the reaction of the OH⁻ anion with Ge(OH)$_2$F–SiH$_3$ (model compound for SiGe) that cleaves the Ge–Si linkage in water (explicit solvation by 3 further H2O, 1 mol dm⁻³ etchant, by an associative mechanism) was studied in ωB97M-V/SMD//B3LYP-D4 (remark: this method missed its lab check; the change with temperature is unreliable; ωB97M-V's barriers for Ge and SiGe are far above those from measured etch rates), where its Gibbs energy barrier at 80 °C (largest rise from the reactants or any minimum reached first) equals 116.4 kJ/mol and its log10 of the Eyring rate per bond in s⁻¹ (80 °C, 1 mol/L of etchant) equals -4.3.
An O atom (bonded to 3 In; 2.55 Å from the defect) at an O vacancy (charge +2; the missing O was bonded to 3 In; nearest metals In at 2.3 Å, In at 2.3 Å, In at 2.5 Å, In at 3.1 Å and In at 3.2 Å) in a-In–Ga–Zn–O with cation ratio In:Ga:Zn = 10:1:1 was studied in LAK on r2SCAN geometries (remark: such values missed their lab check; a learned potential made the glass), where its quadrupole coupling C_Q of ¹⁷O equals 4.41 MHz.
the reaction InH$_3$(C$_2$H$_4$)(g) + e⁻ → InH$_3$(g) + C$_2$H$_4$⁺(g) + 2e⁻ was studied in CCSD(T)//ωB97X-D3(BJ) (remark: not checked against measurements), where its thermochemical threshold energy at 0 K equals 10.79 eV.
Within r2SCAN+rVV10, a top Ti atom (originally bonded to 5 O) carrying 2 hfac (the surface has 2 H on its O atoms) on clean TiO$_2$(110) (rutile) (1.15 nm² surface cell) (remark: a state may be metastable; sensitive to the slab's thickness) is found to have a Bader charge of the Ti atom of 2.38 e, a total Bader charge of the ligands of -1.43 e, an outward displacement of the Ti atom of 0.91 Å, a length of the Ti atom's shortest bond to the surface of 1.93 Å and a number of the Ti atom's remaining bonds to the surface of 4.
SiGe (F-43m) with Tl replacing 3.12% of the Si atoms (7.3×10²⁰ cm⁻³) (ordered alloy, neutral dopants in a periodic supercell, undoped r2SCAN lattice parameters, without SOC) was studied in r2SCAN (remark: not checked against measurements), where its Fermi level below the valence band edge (undoped host with as many holes in rigid bands) equals 0.296 eV and its density of states at the Fermi level (undoped host with as many holes in rigid bands) equals 4e+21 per eV per cm³.
the gas-phase reaction Ta(nPr)Cl4 → TaCl4 + nPr was studied in ωB97M-V//PBE0-D3(BJ), where its bond dissociation enthalpy at 298 K equals 209.0 kJ/mol, its Gibbs energy of reaction at 298 K and 1 bar equals 151 kJ/mol, its Gibbs energy of reaction at 500 K and 1 bar equals 110 kJ/mol and its Gibbs energy of reaction at 700 K and 1 bar equals 69 kJ/mol.
Within r2SCAN+rVV10, the reaction C3H9Si* + NH3 → C3H11NSi + H* at a full inhibitor layer of (dimethylamino)trimethylsilane (bound by SiMe3(NMe2) + H* → SiC3H9* + C2H7N; 2.8 per nm²) on amorphous SiO$_2$ film surface with an areal OH density of 4.1/nm² (1.45 nm² supercell) (remark: this method missed its lab check on layers' densities and losses; one patch of a glass that a learned potential made; the slab has a lower form) is found to have an activation barrier (from the adsorbed state) of 1.24 eV, a transition-state energy (relative to the separated reactants) of 0.87 eV, a reaction energy (from the separated reactants to the adsorbed products) of 0.21 eV, a reaction energy (from the separated reactants to the separated products) of 1.03 eV and a desorption energy of the gaseous product of 0.82 eV.
A Ga atom (bonded to 4 O; 2.91 Å from the defect) at interstitial H (charge +1; as a hydroxyl; nearest metals Ga at 2.4 Å, Ga at 2.6 Å, In at 2.7 Å, In at 2.8 Å and Ga at 2.9 Å) in a-InGaZnO$_4$ (cooling rate 270 K/ps) was studied in LAK on r2SCAN geometries (remark: such values missed their lab check; a learned potential made the glass), where its quadrupole coupling C_Q of ⁷¹Ga equals 29.6 MHz.
Within PBEsol, Li$_2$AgIn in F-43m is found to have a lattice constant a of 6.484 Å. In the lab, it shows a = 6.58 Å (X-ray powder diffraction).
An In atom (bonded to 5 O; to 4 O without the defect; 3.95 Å from the defect) at an O vacancy (charge 0; the missing O was bonded to 2 Ga and 1 Zn; nearest metals Zn at 1.6 Å, Ga at 1.6 Å, Ga at 1.6 Å, Ga at 3.1 Å and Ga at 3.3 Å) in a-In–Ga–Zn–O with cation ratio In:Ga:Zn = 1:2:1 was studied in r2SCAN (remark: such values missed their lab check, which had only other elements; a learned potential made the glass), where its quadrupole coupling C_Q of ¹¹⁵In equals -370 MHz and its field-gradient asymmetry η equals 0.27.
a freestanding ZnO thin film with (11-20) orientation and 10 cation layers derived from the wurtzite structure (P63mc) (biaxially strained by -2%, no adsorbates) was studied in r2SCAN+rVV10 (remark: not checked against measurements), where its mean bond length of O bound to 3 cations (at the surface) equals 1.89 Å and its mean Bader charge of O bound to 3 cations (at the surface) equals -1.21 e.
a shorted Hf$_{0.5}$Zr$_{0.5}$O$_2$ FeCAP (Pca21 phase, (001) orientation) with TaN(110) on both sides (8-cation-layer ordered-alloy film, NaCl-type TaN coherently strained to it, single domain, atomically abrupt interfaces, cubic fluorite as the polarization reference) was studied in HSE06 band edges on the r2SCAN+rVV10 line-up (remark: this method missed its lab check), where its electron barrier (interface that the polarization points away from) equals 2.06 eV, its electron barrier (interface that the polarization points toward) equals 1.39 eV, its hole barrier (interface that the polarization points away from) equals 3.69 eV and its hole barrier (interface that the polarization points toward) equals 4.36 eV.
Within r2SCAN+rVV10, a 4-atom Ir cluster on monolayer h-BN (lowest form found, unreacted with the surface) (remark: this method missed its lab check) is found to have a binding energy per atom against isolated adatoms (positive if bound) of 2.75 eV, an energy to detach one atom as an isolated adatom of 4.12 eV, an energy per atom relative to the bulk metal of 3.76 eV, a binding energy per atom against free atoms (positive if bound) of 3.81 eV and an energy to split into adsorbed clusters of 2 and 2 atoms of 4.60 eV.
Within ωB97X-D3(BJ), an intermediate of the gas-phase ligand exchange Al(CH3CH(CH3)O)(CH3)2 + Zn(C2H5)2 → Al(C2H5)(CH3)2 + Zn(CH3CH(CH3)O)(C2H5) (in the singlet state, with the new bonds and those yet to be cleaved) is found to have a Al-O distance (bond that the reaction breaks) of 1.82 Å, a Al-O Mayer bond order (bond that the reaction breaks) of 0.57, a Zn-C distance (bond that the reaction breaks) of 2.18 Å, a Zn-C Mayer bond order (bond that the reaction breaks) of 0.50, a Al-C distance (bond that the reaction forms) of 2.14 Å and a Al-C Mayer bond order (bond that the reaction forms) of 0.57.
The reaction Ru(EtCp)2 → Ru(EtCp)* + EtCp* (Ru(EtCp)2 = bis(ethylcyclopentadienyl)ruthenium) at a full inhibitor layer of butanal (bound by butanal → C4H7O* + ½ H2; 6.1 per nm²) on bare cobalt(0001) (1.47 nm² supercell) was studied in optB88-vdW//r2SCAN+rVV10 (remark: not checked against measurements; a structure isn't fully relaxed; a surface atom is drawn up, over an unknown barrier; the top may be a constrained point on the way into the layer), where its transition-state energy (relative to the separated reactants) equals 4.14 eV and its shift of the transition-state energy by the inhibitor (inhibited less uninhibited surface, each at its best site) equals 4.59 eV.
the dissociation of adsorbed Mo(OH)Cl$_4$ into adsorbed MoOCl$_4$ and H on Mo/N-terminated β-Mo$_2$N(001) was studied in RPBE//rev-vdW-DF2, where its activation barrier from the adsorbed reactant equals 1.23 eV.
Within r2SCAN, a Zn atom (bonded to 4 O; 3.99 Å from the defect) at an O vacancy (charge +2; the missing O was bonded to 1 Ga and 2 Zn; nearest metals Ga at 1.8 Å, Zn at 2.1 Å, Zn at 2.2 Å, Ga at 3.2 Å and Zn at 3.5 Å) in amorphous ternary oxide containing gallium and zinc in a mole ratio of 1 to 1 (remark: not checked against measurements; a learned potential made the glass; without the cell's charged background, about 0.2 eV higher per unit of positive charge; with the core hole its sign may differ) is found to have an initial-state Zn 1s binding-energy shift (relative to its element's mean in the defect-free film) of -0.13 eV and an initial-state Zn 1s binding-energy shift (relative to the same atom without the defect) of 0.21 eV.
Within r2SCAN+rVV10, the reaction B-N + H2O → B-OH + H-N of one molecule with one B-N bond in amorphous SiBCN with 8% H (modelled as Si28B24N54C8H10) (at one 1.51 Å bond picked as typical, with the attacked B bonded to 2 N and 1 C, and the leaving N to 1 B and 2 Si at angles of 124° and 140° to the bond) (remark: this method missed its lab check on reaction energies; the glass is a bond-switching model; this glass's gap and easiest reactions may be those of defects) is found to have a free energy of reaction (each gas at 1 bar, 25 °C) of 0.01 eV, a free energy of reaction (each gas at 1 bar, 400 °C) of 0.64 eV and a free energy of reaction (each gas at 1 bar, 900 °C) of 1.43 eV.
The reaction [C4H9O3P]H* + HfCp(NMe2)3 → [C4H9O3P]Hf(C5H5)(NMe2)2* + HNMe2 (HfCp(NMe2)3 = (cyclopentadienyl)tris(dimethylamido)hafnium) at a full inhibitor layer of butylphosphonic acid (bound by BuPO3H2 → PC4H10O3* + ½ H2; 5.7 per nm²), less one molecule per cell, on bare ruthenium(0001) (1.57 nm² supercell) was studied in optB88-vdW//r2SCAN+rVV10 (remark: not checked against measurements; an unconfirmed saddle; the reference layer relaxed to a lower form), where its transition-state energy (relative to the separated reactants) equals 1.37 eV and its activation barrier (from the adsorbed state) equals 2.23 eV.
Within ωB97M-V//ωB97X-D3(BJ), gaseous W(iPr)F5 (name: pentafluoro(isopropyl)tungsten) is found to have a W 5d share of the extra electron's orbital in the relaxed anion of 71 %, a F 2p share of the extra electron's orbital in the relaxed anion of 21 %, a share of the extra electron's orbital in the relaxed anion that lies outside the free atoms' occupied shells of 5 % and a root-mean-square radius of the extra electron's orbital in the relaxed anion of 1.4 Å.
4H-SiC (P63mc) doped with nitrogen to 3.0×10²¹ cm⁻³ (6.25% of the carbon sites) (neutral dopant in a periodic supercell, quasi-cubic site with 4 Si neighbors, undoped r2SCAN lattice parameters, 3m site symmetry, without SOC) was studied in HSE06 on r2SCAN geometries (remark: not checked against measurements; another form is close in energy, and other methods may prefer it), where its Fermi level above the conduction band edge (undoped host with as many electrons in rigid bands) equals 0.547 eV and its density of states at the Fermi level (undoped host with as many electrons in rigid bands) equals 1.1e+22 per eV per cm³.
Si–O bond cleavage in Si(OSiH$_3$)F$_2$-OSiH$_3$ (a cluster model of SiO$_2$) by HF together with H$_3$O⁺ in aqueous solution (associative mechanism, 3 additional explicit waters, preformed etchant complex at 1 mol/L) was studied in DLPNO-CCSD(T)/CBS//B3LYP-D4 plus ωB97M-V/SMD solvation (remark: this method missed its lab check), where its Gibbs energy of the product complex relative to the separated reactants (25 °C) equals 31.0 kJ/mol.
Within ωB97M-V//ωB97X-D3(BJ), gaseous ScH2 (name: scandium dihydride) (remark: not checked against measurements) is found to have a vertical ionization energy of 6.85 eV.
CH$_2$CN_ad on the mixed Ni–Si termination of NiSi(111) already covered by Si adatoms at an areal density of 13.0 nm⁻² (surface cell area 1.16 nm²) was studied in rev-vdW-DF2 (remark: this method missed its lab check on clean surfaces), where its formation energy (against CH4(g), NH3(g) and H2(g)) equals 2.22 eV and its change in adsorption energy from the clean surface (positive if weaker) equals 0.22 eV.
the gas-phase reaction AlMe2Cl(NH2Me) → AlMe2Cl + MeNH2 was studied in PBE0-D3(BJ), where its Al-N distance to the leaving ligand in the reactant equals 2.041 Å, its total Wiberg-Mayer bond order to the leaving ligand equals 0.40, its relaxed force constant of the bond that breaks equals 118 N/m, its Bader charge on the leaving ligand in the reactant equals 0.02 e and its electronic dissociation energy to unrelaxed fragments equals 163 kJ/mol.
Within one-shot HSE06 on r2SCAN+rVV10 orbitals and geometries, a substrate-free Hf$_{0.5}$Zr$_{0.5}$O$_2$ film with a thickness of 6 cation layers, cut parallel to the (001) plane of the polar Pca21 crystal (polar axis c, Hf and Zr in alternate planes, 1×2 cell, with 2 × (OH⁻ added on the positive face and H⁺ added on the negative face), doped with 2 La for Hf and 1 O vacancy per 53 Å² cell, dopants in the outermost cation layer at the polarization's positive face) (remark: not checked against measurements; includes a lasting rearrangement of the host; sensitive to the arrangement of H; the k-mesh can miss a band edge) is found to have an ionisation energy (polarization's positive face) of 6.80 eV, an ionisation energy (polarization's negative face) of 6.19 eV, an electron affinity (polarization's positive face) of 1.93 eV, an electron affinity (polarization's negative face) of 1.31 eV and a theoretical band gap (counting any surface states) of 4.87 eV.
Within harmonic transition-state theory on optB88-vdW//rev-vdW-DF2, cyclo[CH(O)CHCHCHCHCH]* → cyclo[CCHCH(O)CHCHCH]* + H* on Mo(321) (remark: the same calculation in rev-vdW-DF2 missed its lab check on barriers) is found to have a log10 of the forward rate constant in s⁻¹ (200 °C) of 1.3, a log10 of the forward rate constant in s⁻¹ (300 °C) of 3.4, a log10 of the forward rate constant in s⁻¹ (400 °C) of 4.8 and a log10 of the backward rate constant in s⁻¹ (300 °C, per site at unit coverages) of 2.2.
Within ωB97M-V/SMD//B3LYP-D4, Ge-H oxidation of GeH(GeH$_3$)(OH)-H (Ge cluster model) by CH3COOOH(aq) (single-step oxidation in 1 M etchant, 3 extra water molecules treated explicitly) (remark: this method missed its lab check) is found to have a Gibbs energy of the reactant complex relative to the separated reactants (25 °C) of 18.2 kJ/mol and a Gibbs energy of the product complex relative to the separated reactants (25 °C) of -364.6 kJ/mol.
The reaction Si-Si + NH3 → Si-NH2 + H-Si of one molecule with one Si-Si bond in amorphous Si$_{44}$O$_{66}$ (SiOₓ, x = 1.5) (reaction at one typical bond 2.33 Å long, with 3 O and 1 Si around the attacked silicon and 1 O and 3 Si around the outgoing one, whose remaining bonds lie 104°, 108° and 114° from the reacting bond) was studied in r2SCAN on r2SCAN+rVV10 geometries (remark: barely checked against measurements; the glass is a bond-switching model; other bonds change too; probably about 0.2 eV too low, to judge by coupled cluster on molecules; the highest of 2 saddles), where its transition-state energy (relative to the free gas and the empty glass) equals 2.69 eV.
O-vacancy defect in amorphous In$_2$O$_3$ (180-atom cell, configuration 7) was studied in r2SCAN (remark: a learned potential made the glass; not checked against measurements), where its mean energy over all O sites, relative to the most stable form found (charge +2, each only locally relaxed) equals 1.62 eV and its standard deviation of the energy over all O sites (charge +2, each only locally relaxed) equals 0.54 eV.
Within r2SCAN+rVV10, the reaction N2(g) → N2* (addition to dangling bonds; one N atom bonds to each site) at two neighbouring atoms of a step's edge (bare Si and bare Si) on otherwise H-terminated 4H-SiC(000-1) with bilayer steps (2.62 nm² surface cell) (remark: this method missed its lab check on barriers; a spin crossing wasn't calculated; its electronic state is in doubt) is found to have an activation barrier (from the adsorbed state) of 0.16 eV, a reverse barrier of 0.54 eV and an overall barrier (largest rise from any state to a later one) of 0.16 eV.
an isolated pair of neutral Cu and Pd atoms (lowest electronic state found, head-on collision, by centre-of-mass energy) was studied in scalar-relativistic PBE0 (remark: not checked against measurements), where its distance of closest approach (at 1000 eV) equals 0.610 Å and its distance of closest approach (at 3000 eV) equals 0.4401 Å.